Simulation summary

Q: What does r2SCAN on r2SCAN+rVV10 geometries give for intact adsorbed MgCp2 on dimerized Si(100) (2×1) fully covered by OH/H pairs, one per dimer, with the OH groups in line along one side of the row (at a coverage of 0.85/nm²)?
A: The adsorbate-induced vacuum level shift relative to the adsorbate-free surface is 0.52 eV.

Q: What does r2SCAN+rVV10 give for wz-GaN:Zn,Si with 16.7% Zn and 16.7% Si as percentages of all cation sites ((0001) film, ε_xx = ε_yy = +2%, single SQS cell (Ga32Zn8Si8N48), single ferroelectric domain) (remark: this method missed its lab check)?
A: The d33,eff of a clamped film along the film normal is 2.83 pm/V.

Q: What does optB88-vdW//rev-vdW-DF2 give for the surface step Si3H8* + F* ⟶ SiH3SiH2SiH2* + HF* on TaSi2(10-12) terminated by Si (remark: not checked against measurements)?
A: The reaction energy with each species adsorbed separately is 0.53 eV.

Task: estimate the PBEsol on HSE06 geometries result for B on Mg's site in MgO in Fm-3m (charge 0, spin 1/2, about C3v symmetry, nucleus: O with 6 Mg at 2.09 to 2.12 Å, 2.99 Å from the atom with the most spin).
Answer: isotropic hyperfine interaction with the oxygen-17 nucleus -16.6 MHz, electron–nuclear dipolar coupling constant T for ¹⁷O (A∥ = A_iso + 2T) -0.34 MHz, nuclear quadrupole coupling constant of ¹⁷O 0.42 MHz and site spin magnetisation (Voronoi-cell integration) 0.004 electrons

Q: What does PBE0-D3(BJ)/SMD//B3LYP-D4 with no outer waters give for the aqueous conversion of [ReO3Cl(OH)(H2O)]⁻ (distorted octahedral, singlet) to [ReO3Cl(OH)]⁻ (trigonal bipyramidal, singlet) (balanced by liquid water) (remark: not checked against measurements)?
A: The standard ΔG at 25 °C is -22.1 kJ mol⁻¹.

Task: estimate the r²SCAN result for Ag substituting for Sc in Al3Sc in Pm-3m (remark: not checked against measurements).
Answer: ΔE_f relative to the most stable Ag site (Al-rich limit set by E_f = 0 for a native defect) 0.25 eV, ΔE_f relative to the most stable Ag site (Sc-rich limit set by E_f = 0 for a native defect) 3.71 eV and relative formation energy of Ag (most stable site = 0) at chemical potentials midway between the two limits 1.98 eV

Task: estimate the r2SCAN+rVV10 result for Cu(111) under a methylated silica monolayer that faces it with 4 metal-bound oxygens per Si8O12 cell (low-k dielectric model) (remark: an idealized interface).
Answer: minimum Cu-O distance 2.04 Å, minimum Cu-Si distance 3.15 Å, work function including the monolayer's own dipole 3.80 eV and Bader charge of the monolayer per cell -2.64 e

Task: estimate the r2SCAN on HSE06 geometries result for C substituting for Si paired with B substituting for Si in β-Si3N4 in P6_3/m (charge 0, spin 1/2, about C1 symmetry, nucleus: Si with 4 N at 1.72 to 1.73 Å, 1.72 Å from the atom with the most spin, the higher in isotropic coupling's size of 2 such).
Answer: site spin magnetisation (Voronoi-cell integration) 0.004 electrons

Task: estimate the ωB97X-D3(BJ) result for the transition state of the gas-phase reaction CoCp(CO)2 + Si(OH)(NH2)3 → Co(OSi(NH2)3)(CO)2 + CpH (triplet path; second reactant: a molecular model of a silanol on nitride; surface modeled: silicon nitride) (remark: another of the model's groups binds in the highest saddle, which may lie too low).
Answer: magnitude of the imaginary wavenumber 1147 cm^-1, length of the additional Co-N bond between the two reactants 2.27 Å, Mayer bond order of the extra cobalt–nitrogen bond connecting the two reactant fragments 0.29, q_Hirshfeld (first reactant fragment) 0.00 e and excess of spin-up over spin-down electrons on the first reactant's atoms 1.90

Task: estimate the r2SCAN+rVV10//rev-vdW-DF2 result for the surface reaction SiH4_ads + I_ads → SiH3_ads + HI_ads on Si-terminated tetragonal MoSi2(112) (remark: not checked against measurements).
Answer: reaction energy with each species adsorbed separately 0.73 eV

Q: What does r²SCAN give for an O atom (bonded to 1 In, 1 Ga and 1 Zn; to 1 In, 1 Ga and 2 Zn without the defect; 2.51 Å from the defect) at interstitial H (charge -1; as a hydroxyl; nearest metals Zn at 2.5 Å, Zn at 2.6 Å, In at 2.6 Å, In at 2.8 Å and Ga at 2.9 Å) in InGaZnO4 (amorphous) (remark: such values missed their lab check; a learned potential made the glass; metals trap two of the electrons, and in HSE06 such forms are almost never as stable as charge +1; includes a lasting rearrangement of the glass; the sign means little, as η is near 1)?
A: The oxygen-17 quadrupolar coupling C_Q is 2.37 MHz and the quadrupolar asymmetry parameter η_Q is 0.96.

Task: estimate the RPBE//r2SCAN+rVV10 result for the ligand transfer O* + SO2Cl2 → O-SO2Cl* + Cl*, which hands Cl to a top Si atom (originally bonded to 4 O) on amorphous SiO2 bearing 1.4 free OH groups per nm² (1.45 nm² supercell) (remark: not checked against measurements; one patch of a glass that a learned potential made; the site is in a strained three-membered ring; the surface is metastable, as it has a lower form).
Answer: E(TS) − E(adsorbed state) 2.30 eV, TS energy relative to separated reactants 2.59 eV, reverse barrier 2.83 eV and overall energy barrier (largest energy rise from any state to any later state) 2.59 eV

Q: What does PBEsol give for monoclinic (P21/c) ZrO2 with Ba on 3.12% of the cation sites and Ta on 6.25% of the cation sites (stress-free, one quasi-random Zr29Ta2BaO64 cell) (remark: not checked against measurements)?
A: The tr(ε_∞)/3 is 5.37.

As measured, undoped TiSi2 (Fddd) has a band gap of 0 eV (a metal, no gap).
Task: estimate the r²SCAN result for a suspended 0.57 nm diameter [010]-oriented nanowire of TiSi2 in Fddd (a < b < c setting, 15 atoms per wire unit cell, composition Ti5Si10) (remark: partly reconstructed from the ideal cut).
Answer: calculated energy gap 0.29 eV

Q: What does RPBE on r2SCAN geometries give for substitutional Sc on the Ru site at the maximum of the generalized stacking fault energy (GSFE) curve for 1/3[-12-10] slip on the (10-10) plane in Ru in P6_3/mmc (remark: not checked against measurements; the reference site may not be converged)?
A: The E_seg at the site nearest the fault plane, negative for binding is -0.825 eV.

Task: estimate the r²SCAN result for an In atom (bonded to 5 O; to 6 O without the defect; 2.47 Å from the defect) at interstitial H (charge +1; as a hydroxyl; nearest metals In at 2.5 Å, In at 2.6 Å, Zn at 2.7 Å, In at 2.8 Å and Zn at 2.8 Å) in amorphous In-Ga-Zn oxide (In:Ga:Zn = 1:1:2) (remark: such values missed their lab check, which had only other elements; a learned potential made the glass; the sign means little, as η is near 1).
Answer: ¹¹⁵In quadrupolar coupling constant C_Q 334 MHz and quadrupolar asymmetry parameter η_Q 0.99

Q: What does binary-encounter-Bethe (BEB) theory on Hartree-Fock orbitals with an ωB97M-V threshold give for gaseous BiI2 (name: bismuth diiodide) (remark: not checked against measurements)?
A: The total EI cross section (50 eV) is 15.6 Å², the total EI cross section (70 eV) is 15.1 Å², the total EI cross section (100 eV) is 13.6 Å², the total EI cross section (200 eV) is 9.65 Å², the total EI cross section (500 eV) is 5.20 Å² and the total EI cross section (1000 eV) is 3.04 Å².

Q: What does ωB97M-V//ωB97X-D3(BJ) give for gaseous YH(OEt)2 (name: diethoxohydridoyttrium)?
A: The Y 5s contribution to the orbital occupied by the extra electron at the optimized anion geometry is 37 %, the Y 4d contribution to the orbital occupied by the extra electron at the optimized anion geometry is 20 %, the H 1s contribution to the orbital occupied by the extra electron at the optimized anion geometry is 4 %, the portion of the geometry-optimised anion's extra-electron orbital falling outside the shells occupied in the free atoms is 37 % and the excess-electron orbital RMS radius (optimised anion) is 2.7 Å.

Q: What does r2SCAN + a Boltzmann size-effect model give for LaCu2 in P6/mmm ((11-20) surface orientation, [0001] transport direction, no grain boundaries, purely diffuse surface scattering) (remark: not checked against measurements; its bulk resistivity comes from a calculation that missed its lab check)?
A: The ρ_film (5 nm, 295 K) is 38.8 μΩ-cm, the ρ_film (10 nm, 295 K) is 33.0 μΩ-cm and the ρ_film (20 nm, 295 K) is 29.9 μΩ-cm.

Q: What does HSE06-D3//r2SCAN+rVV10 give for the H2O/β-Ga2O3(010) adsorption system, bare surface (0.73 intact molecules per nm²) (remark: the surface is metastable, as it has a lower form)?
A: The E_ad (negative values indicate attraction to the surface) is -1.65 eV.

Task: estimate the r2SCAN ΔSCF on r2SCAN+rVV10 geometries result for an O atom (in C10H14CuO4; bonded to C, and to 2 Mo of the surface; O-C 1.32 Å, O-surface Mo 2.17 to 2.22 Å) of the adsorbed product of the step Cu(acac)2 → Cu(acac)* + acac* on bare Mo(110) (coverage 0.89 per nm²) (remark: not checked against measurements; the product may have lower forms).
Answer: O 1s binding energy shift relative to O bonded to 2 H in gas-phase H2O, with the work function of the adsorbate-free surface added -3.07 eV, initial-state (IS) shift of the O 1s core-electron binding energy from that of O attached to 2 H in gaseous H2O, corrected by adding the adsorbate-free surface's work function 2.06 eV and final-state (FS) term of the O 1s CLS (ref. O bound to 2 H in H2O gas, adsorbate-free surface WF added) -5.13 eV

Task: estimate the ωB97X-D3(BJ) result for gaseous AlH(SH)⁻ (singlet, anion of: hydrido(sulfanyl)aluminium).
Answer: harmonic frequency ω_1 (of 6 modes, lowest first) 368 cm^-1, harmonic frequency ω_2 (of 6 modes, lowest first) 469 cm^-1, harmonic frequency ω_3 (of 6 modes, lowest first) 495 cm^-1, harmonic frequency ω_4 (of 6 modes, lowest first) 744 cm^-1, harmonic frequency ω_5 (of 6 modes, lowest first) 1501 cm^-1 and harmonic frequency ω_6 (of 6 modes, lowest first) 2744 cm^-1

Task: estimate the LDA result for Hf0.5Zr0.5O2:Sb (12.5 cat%) in the monoclinic P21/c phase with compensating V_O on 3.12% of sites (σ = 0, single SQS configuration, Hf14Zr14Sb4O62) (remark: not checked against measurements).
Answer: pseudocubic short-axis length 5.111 Å, intermediate edge length of the pseudocubic cell 5.148 Å and longest pseudocubic lattice parameter 5.313 Å

Task: estimate the ωB97M-V//ωB97X-D3(BJ) result for gaseous ZrClI⁻ (doublet, anion of: chloroiodozirconium) (remark: a ground state's spin is unsure).
Answer: quartet-state electronic energy with respect to the doublet state 0.29 eV

Q: What does ωB97M-V//ωB97X-D3(BJ) give for the gas-phase ion-pair formation e⁻ + ZrF(NMe2)2 → Zr(NMe2)2⁺ + F⁻ + e⁻ (remark: not checked against measurements)?
A: The 0 K thermochemical threshold energy is 9.07 eV.

Q: What does PBEsol at r2SCAN's lattice give for Mg on Al's site next to interstitial H in alpha-Al2O3 in R-3c (charge +2, C1 symmetry, local vibrational mode: the 2nd highest of 3, a bend or wag of H across its bond to O)?
A: The mode frequency (harmonic) is 1256 cm^-1.

Task: estimate the r2SCAN+rVV10//rev-vdW-DF2 result for the reaction Al(CH3CH(CH2)CH3)3Cl* + Ti(N(CH3)2)2Cl* → Ti(CH3CH(CH2)CH3)(N(CH3)2)2Cl* + Al(CH3CH(CH2)CH3)2Cl* on Al-terminated Al3Ti(110) (remark: this method puts whole depositions too far uphill).
Answer: reaction energy with each species adsorbed separately -0.10 eV

Q: What does r2SCAN+rVV10//PBE0-D3(BJ) give for the gas-phase reaction CH3C(CH2)NC(CH3)NC(CH3)CH3 → CH3C(CH3)NC(CH3)NH + CH2CCH2 (remark: not checked against measurements)?
A: The reaction enthalpy Δ_rH at T = 298 K is 145.5 kJ mol⁻¹.

Task: estimate the LDA result for monoclinic (P21/c) ZrO2 with La on 6.25% of the cation sites, Ge on 3.12% of the cation sites and compensating vacancies on 1.56% of the O sites (stress-free, one quasi-random Zr29La2GeO63 cell) (remark: not checked against measurements).
Answer: pseudocubic short-axis length 5.135 Å, intermediate edge length of the pseudocubic cell 5.202 Å and longest pseudocubic lattice parameter 5.263 Å

Q: What does LAK on r2SCAN geometries give for a Ga atom (bonded to 4 O; 3.97 Å from the defect) at an O vacancy (charge 0; the missing O was bonded to 2 In, 1 Ga and 1 Zn; nearest metals Ga at 1.6 Å, In at 1.7 Å, Zn at 2.1 Å, In at 2.5 Å and In at 3.5 Å) in a-InGaZnO (In:Ga:Zn = 2:3:1) (remark: such values missed their lab check; a learned potential made the glass)?
A: The NQCC C_Q for Ga-71 is 10.6 MHz.

Q: What does ωB97M-V//ωB97X-D3(BJ) give for gas-phase fragmentation of the CFClI2⁻ anion to Cl⁻ and neutral CFI2 (remark: not checked against measurements)?
A: The ΔE_diss(0 K) is 1.28 eV.

Q: What does harmonic transition-state theory on RPBE//rev-vdW-DF2 give for the elementary step *SiClOC(CH3)(CHC(CH3)(O)) → *acac + *SiCl over PtSi(011) (Si-terminated, cell with b < a < c) (acac: acetylacetonate) (remark: the barrier may be too low, as DFT didn't follow the whole path)?
A: The log₁₀ of the forward rate constant k_f (s⁻¹) at 200 °C is 2.4, the log₁₀ of the forward rate constant k_f (s⁻¹) at 300 °C is 4.6, the log₁₀ of the forward rate constant k_f (s⁻¹) at 400 °C is 6.2 and the log10 k_b (s⁻¹ per site, unit coverages) at 300 °C is 6.8.